Calculated properties

[HSE] Fr₂RhF₅ (P4/mmm, No. 123), (001) in-plane biaxial strain of -2%: computed minimum direct band gap = 2.581 eV, max. atomic spin moment m_s = 0.004 μ_B
[DD-RSH-CAM] GaSiO₃ (P3̄1m, No. 162): computed minimum direct band gap = 7.131 eV
[r²SCAN] Rb3Tl2InO6 (C2/m): computed minimum direct band gap = 1.706 eV
[GGA-PBEsol] CsRbF₂ (P4/mmm, No. 123): computed minimum direct band gap = 6.187 eV
[HSE06+D3] Bi2OS2 (P4/nmm), +3% biaxial strain in the (110) plane, other dimensions held: computed minimum direct band gap = 1.270 eV, E(ε) − E(0) = 17.48 meV/atom, average in-plane stress (σ_xx + σ_yy)/2 (tensile > 0) = 4.009 GPa; vs observed: Bi2OS2 (P4/nmm): optical gap 0.99 eV (from a Tauc plot that assumes a direct transition, at an unstated temperature, by diffuse reflectance, on a powder)
[PBEsol0] AlPS₃Se (P1, No. 1), +1.6% biaxial strain parallel to (001), zero out-of-plane strain: computed minimum direct band gap = 3.934 eV
[AM05] Na₂InAlSe₄ (I4̄, No. 82), keeping the Ag₂InAlSe₄ lattice: computed minimum direct band gap = 2.340 eV
[LDA] Zn2GaAl3O8 (R-3m), +2.4% biaxial strain in the (0001) plane: computed minimum direct band gap = 3.202 eV
[GGA-PBEsol] Mg₃Zn₂O₅ (R3̄m, No. 166): computed minimum direct band gap = 2.837 eV
[HSE] chalcopyrite AgGaS₂, -4.5% biaxial strain parallel to (001), zero out-of-plane strain: computed minimum direct band gap = 2.516 eV; vs observed: unstrained AgGaS2 (I-42d): band gap 2.75 eV (298 K)
[HSE] Mg₂CdZnO₄ (R3̄m, No. 166): computed minimum direct band gap = 3.424 eV
[TASK] ZrS₂ (R3̄m, No. 166), at a pressure of 0.5 GPa: computed minimum direct band gap = 2.231 eV
[HSE] ZnReO₃ (R3̄, No. 148), keeping the ZnMnO₃ lattice: computed minimum direct band gap = 0.475 eV
[HSE] YInGe₂O₇ (C2, No. 5), (001) in-plane biaxial strain of -1%: computed minimum direct band gap = 4.838 eV
[r²SCANh] Sn₆Si₃Ge (R3m, No. 160), uniaxial strain ∥ [112̄0]: +1%, transverse dimensions constant: computed minimum direct band gap = 0.202 eV, E(ε) − E(0) = 1.146 meV/atom, uniaxial normal stress (compression negative) = 1.254 GPa
[HISS] CdZn₃Se₃Te (R3m, No. 160): computed minimum direct band gap = 2.175 eV, orientationally averaged effective hole mass (harmonic average) = 0.315 mₑ, G_Hill = 25.79 GPa, Hill Young's modulus E_H = 67.60 GPa, elastic stiffness coefficient c11 = 101.1 GPa, elastic stiffness coefficient c12 = 43.66 GPa
[HSE06+D3(BJ)] Sb4Se3 (Pnma), at 2 GPa: computed minimum direct band gap = 1.333 eV
[HSE] RbO2Cl (Cmcm), +1% biaxial strain in the (001) plane: computed minimum direct band gap = 4.692 eV
[LMBJ] GeSiC₂ (R3m, No. 160), at a pressure of 10 GPa: computed minimum direct band gap = 2.705 eV
[LDA] LiNaO (P4/nmm, No. 129): computed minimum direct band gap = 2.450 eV
[HSE] NaAlS₂ (C2, No. 5), keeping the NaAlSe₂ lattice: computed minimum direct band gap = 4.166 eV
[DD-r²SCANH] BiTaO₄ (I4₁/a, No. 88): computed minimum direct band gap = 5.372 eV; vs observed: BiTaO4 (P-1): band gap 3.06 eV (powder, UV-vis diffuse reflectance)
[TPSSh] ScInAl2N4 (C2/m), +2% biaxial strain in the (001) plane, other dimensions held: computed minimum direct band gap = 2.832 eV
[HSE] bct Si (I4/mmm, No. 139), -0.75% strain applied along the [001] axis: computed minimum direct band gap = 1.095 eV; vs observed: Si (Fd-3m): smallest direct gap 3.29 eV (at 300 K, by electroreflectance, on a single crystal)
[r²SCANh] GaAlIn2PAs3 (Pmm2): computed minimum direct band gap = 1.459 eV
[GW (G0W0@HSE06)] CdHg₂ZnS₄ (Cm, No. 8), uniaxial strain ∥ [100]: -1.5%, transverse dimensions constant: computed minimum direct band gap = 1.549 eV
[HSE] KMg₄Sb₃ (R3̄m, No. 166), (0001) in-plane biaxial strain of +1%: computed minimum direct band gap = 1.268 eV, E(ε) − E(0) = 1.624 meV/atom, average in-plane stress (σ_xx + σ_yy)/2 (tensile > 0) = 0.838 GPa
[HSE] OsGa₃ (P4₂/mnm, No. 136), +2.4% biaxial strain parallel to (001), zero out-of-plane strain: computed minimum direct band gap = 1.419 eV
[evGW0@r²SCAN] LiAgGa2S4 (I-42m), +2.4% biaxial strain in the (001) plane, other dimensions held: computed minimum direct band gap = 2.798 eV
[CAM-B3LYP] Mg₂STe (P3m1, No. 156), +2.25% biaxial strain parallel to (0001), zero out-of-plane strain: computed minimum direct band gap = 5.032 eV, E(ε) − E(0) = 9.049 meV/atom, average in-plane stress (σ_xx + σ_yy)/2 (tensile > 0) = 2.229 GPa
[r²SCAN+rVV10] Al₅P₂As₃ (R3m, No. 160): computed minimum direct band gap = 2.694 eV
[HSE] CaIn₂PbBr₆ (R3, No. 146): computed minimum direct band gap = 3.837 eV